formula	space group	system	theory	result	observed
Zn2SiSeS3	P1	-	PBEsol	formation energy from the elements -0.70 eV atom⁻¹	-
gold(III) bromide (AuBr3)	P-1	3 GPa	LDA	cell volume per atom 24.3 Å³ per atom	AuBr3 (P21/c) at ambient pressure: volume = 30.66 Å³/atom (diffraction)